Computed values

GGA-PBEsol run on hexagonal MnKCO3F (P-6c2), neutral vacancy on the O sublattice (V_O), 42-atom cell (remark: not the ground state) finished: computed width of the largest electronic gap close to EF = 0.972 eV, computed highest occupied to lowest unoccupied eigenvalue gap = 0.972 eV
GGA-PBEsol run on hexagonal ZrHfCS (P-6m2) finished: density of states within about 0.4 eV of the Fermi energy = 0.209 states/eV per atom
GGA-PBEsol run on tetragonal hafnium ruthenium platinum silicide HfRuPtSi2(100) slab (I-4m2), 3.9 Å film (remark: doubtful) finished: density of states within about 0.2 eV of the Fermi energy = 0.406 states/eV per atom
r²SCAN run on tetragonal Mn2PtNi5La4Si8 (I-42m) finished: ρ = 6.817 g cm⁻³, average nearest-neighbor distance = 2.543 angstrom, a-axis lattice constant = 5.789 angstrom, length of lattice vector c = 20.04 angstrom, Ni–neighbour distance averaged over the 4 closest atoms = 2.367 angstrom, Pt–neighbour distance averaged over the 4 closest atoms = 2.532 angstrom
DFT-LDA run on rhombohedral Rh-Co compound Rh4Co (R-3m) finished: net spin moment = 0.4 Bohr magnetons per atom
HSE12 run on rhombohedral Sc-Pd-Cu-In compound Sc4Pd2CuIn(10-10) slab (R-3m), 6.8 Å film finished: workfunction = 3.4 eV
HSE run on Y-Zn-Ga compound YZnGa3, (100) thin film, about 8 Å thick, with Sn for the outermost Ga finished: computed bandgap energy = 0.0 eV
GGA-PBEsol run on orthorhombic LiNaPo2Se2S2 (F222) finished: density of states within about 0.4 eV of the Fermi energy = 0.231 states/eV per atom, mixing enthalpy with respect to I-4m2 NaPoSeS and I-4m2 LiPoSeS = 3.153 meV/atom
r2SCAN+SOC run on tetragonal MoWGe2Si2(110) slab (P4/mmm), 6.9 Å film finished: workfunction = 4.3 eV
r2SCAN+rVV10 run on tetragonal Y-Pd-Au-Ga compound Y2PdAu3Ga4 (P-4m2) finished: density of states within about 0.4 eV of the Fermi energy = 0.431 states/eV per atom
HSE run on Cu2HgGeS2Te2 (Fmm2), (110) surface, 14.5 Å film (remark: doubtful: the cells may differ in a second way, such as a distortion that only some of them made, so their differences needn't come from the stated change) finished: electron affinity χ = 4.8 eV
r²SCAN run on tetragonal gallium sulfide Ga2S3 (I41md) finished: bulk modulus B = 34 GPa [observed: Ga2S3 (Cc): bulk modulus 49 GPa (powder, high-pressure X-ray diffraction data of Lai et al.)]